crystal & symmetry & case & theory & remark & result & expt. \\
\hline
BeSiP$_2$ & P$\bar{6}$m2 & - & PET-OMAD-S (machine-learned potential) & doubtful: it includes the strain energy of another functional's geometry & formation energy per atom 0.39 eV/atom & - \\
Ba$_3$RuTi$_2$O$_9$ & P4/mmm & - & LAK & doubtful & electronic density of states near the Fermi level (within about 0.4 eV) 0.097 states/eV per atom; maximum spin magnetic moment on a single atom 1.385 Bohr magnetons & - \\
PbCdTe$_2$ & R$\bar{3}$m & - & PBEsol & - & unit cell dimension a 4.406 Å; unit-cell edge length c 21.48 Å; mass per unit volume 7.930 g/cm3; mean distance to the closest neighbouring atom 3.067 Å & - \\
KSc$_2$AgTe$_4$ & P2/m & - & PBEsol & doubtful & average electron effective mass 0.44 m_0 & - \\
8H-SiC & P63mc & - & PET-MAD-S 1.6 (machine-learned potential) & - & mean atomic volume 10.3 Å3/atom & volume = 10.34 Å³/atom (8-layer polytype, diffraction) \\
In6PAs5 & P3m1 & +2.4% biaxial strain in the (0001) plane & GFN1-xTB (tight binding) & without LO-TO splitting & top zone-centre optical mode 330 cm⁻¹ & - \\
ZrPdSe$_4$ & P2/m & - & rev-vdW-DF2 & - & unit cell dimension a 5.880 Å; unit-cell edge length b 3.770 Å; unit-cell edge length c 6.117 Å; mass per unit volume 6.292 g/cm3; mean distance to the closest neighbouring atom 2.599 Å; β (conventional cell) 92.19 degrees & - \\
TiTaAlC & P$\bar{6}$m2 & - & PBEsol & - & electronic density of states near the Fermi level (within about 0.4 eV) 0.351 states/eV per atom & - \\
Ba$_2$AlTaO$_6$ (barium aluminum tantalate) & Fm$\bar{3}$m & - & r2SCAN+rVV10 & - & bulk modulus K 183 GPa & - \\
CdZnSn$_2$Sb$_4$ & Ama2 & - & LDA & - & theoretical E$_g$ 0.00 eV & - \\
SnGeSi$_2$O$_8$ & Cmm2 & - & LDA (VWN) & - & direction-averaged hole mass m$_h$ (harmonic mean) 1.373 m_0 & - \\
HgZnSSe & R3m & - & LDA & - & formation energy per atom -0.50 eV/atom & - \\
HfTa5C6 & C2/m & - & SevenNet-0 (machine-learned potential) & - & modulus of rigidity (Hill average) 128.6 GPa; Young's modulus E in the Hill approximation 338.5 GPa & - \\
Bi$_2$InSbTe$_6$ & R3m & - & PBE+D3(BJ) & - & formation energy per atom -0.20 eV/atom & - \\
CoAg$_3$ & Pmm2 & under uniaxial strain of -1.5% in the [100] direction & PBEsol & - & unit cell dimension a 2.688 Å; unit-cell edge length b 4.593 Å; unit-cell edge length c 4.906 Å; mass per unit volume 10.49 g/cm3; mean distance to the closest neighbouring atom 2.688 Å; d$_{min}$(Co–first shell) 2.688 Å & - \\
Bi$_2$O$_2$S (bismuth oxysulphide) & I4/mmm & in the Bi$_2$O$_2$Se lattice & PBE & - & average electron effective mass 0.19 m_0 & - \\